Simulation summary

Compound; Symmetry; Case; measured; Method; Result
ZnMg2Te3; Pnnm, #58; -; -; HSE06 hybrid DFT; "theoretical E_g^dir 2.81 eV; bandgap calculated with spin–orbit coupling (SOC) 2.54 eV"
YBi2CuO4Br2; I-4m2; -; -; HSE06 hybrid DFT; "theoretical E_g^dir 1.97 eV; bandgap calculated with spin–orbit coupling (SOC) 1.63 eV; calculated density 7.14 g/cc; energy relative to competing phases 6 meV atom⁻¹"
Cd2SnGeAs4; I-4; -; -; HSE06 hybrid DFT; theoretical E_g^dir 0.41 eV
AlP; Pbca; -; AlP (F-43m): smallest direct gap 3.62 eV; HSE06 hybrid DFT; theoretical E_g^dir 2.98 eV
HfTiO4; P-1; -; -; HSE06 hybrid DFT; theoretical E_g^dir 5.05 eV
Sr2HfSiO6; Fm-3m; -; -; HSE06 hybrid DFT; "theoretical E_g^dir 5.99 eV; bandgap calculated with spin–orbit coupling (SOC) 5.92 eV"
MoTeO6; P2_1/c, #14; -; -; HSE06 hybrid DFT; theoretical E_g^dir 3.08 eV
perovskite RhBiO3; -; -; band gap 1.3 eV (powder, diffuse reflectance); HSE06 hybrid DFT; "theoretical E_g^dir 2.02 eV; bandgap calculated with spin–orbit coupling (SOC) 1.71 eV; calculated density 9.97 g/cc"
CsLi2TlTiO4; Ima2; -; -; r2SCAN+rVV10; theoretical E_g^dir 3.65 eV
Ti16Ge8O47Se; P1, #1; -; -; HSE06 hybrid DFT; "theoretical E_g^dir 4.26 eV; bandgap calculated with spin–orbit coupling (SOC) 4.26 eV"
La6IrO12; R-3; -; -; HSE06 hybrid DFT; theoretical E_g^dir 2.29 eV
CuYO2; Pnma, #62; spin-restricted; -; r2SCAN+U; theoretical E_g^dir 2.89 eV